{"formula": "Mn2HfTeO8", "sg": "Cmmm", "xc": "PBEsol", "softest optical mode frequency at q = 0 (negative if unstable) [cm⁻¹]": 55.93}
{"formula": "Fe4Co4PtNi intermetallic", "sg": "Amm2", "xc": "r2SCAN", "magnetization M [Bohr magnetons per atom]": 1.9}
{"formula": "C10H6Cl2N2O4", "sg": "P-1", "case": "+2% (001) biaxial strain, out-of-plane dimension fixed", "xc": "rVV10", "computed VBM–CBM gap [eV]": 1.3}
{"formula": "AgSc2AlO5", "sg": "P3m1", "xc": "r2SCAN", "computed min. direct gap [eV]": 0.681}
{"formula": "W2FePt9 intermetallic", "sg": "P4/mmm", "xc": "PET-OMat-S (machine-learned potential)", "isotropic shear modulus μ (Hill approximation) [GPa]": 87.50, "E_Hill [GPa]": 233.9, "C11 [GPa]": 329.7, "C12 [GPa]": 192.9, "C13 [GPa]": 197.5, "C33 [GPa]": 313.2}
{"formula": "H6SeSBr2", "sg": "R3m", "case": "under biaxial strain of +0.5% in the (0001) plane", "xc": "rev-vdW-DF2", "remark": "doubtful", "hole effective mass m_h* harmonically averaged over directions [m0]": 0.794}
{"formula": "Ga2TeSe", "sg": "P-6m2", "xc": "evGW0@r²SCAN", "computed min. direct gap [eV]": 1.419, "experiment": "GaTe0.5Se0.5 (alloy, monoclinic, C2/m): band gap 1.8 eV (nanostructure, photoluminescence)"}
{"formula": "Rh5Co intermetallic", "sg": "P-3m1", "xc": "PBEsol", "lattice parameter a [Å]": 2.654, "unit-cell parameter c [Å]": 12.87, "theoretical density [g/cc]": 12.13, "mean nearest-neighbour distance [Å]": 2.602}
{"formula": "LaRuC2", "sg": "Cmcm", "xc": "MACE-MPA-0 (machine-learned potential)", "softest optical mode frequency at q = 0 (negative if unstable) [cm⁻¹]": -33.00}
{"formula": "Ta6HfRu intermetallic", "sg": "I4/mmm", "xc": "PET-MAD-S 1.6 (machine-learned potential)", "isotropic shear modulus μ (Hill approximation) [GPa]": 60.05, "E_Hill [GPa]": 160.4, "C11 [GPa]": 249.2, "C12 [GPa]": 114.3, "C13 [GPa]": 127.5, "C33 [GPa]": 228.3}
{"formula": "SrCa3O4 (strontium calcium oxide)", "sg": "Pm-3m", "xc": "PBEsol", "heat of formation [eV/atom]": -3.0}
{"formula": "ZrNb2Si2C5", "sg": "P3m1", "case": "ordered, space group P3m1, 30% unlike pairs", "xc": "PBEsol", "heat of formation [eV/atom]": 0.0}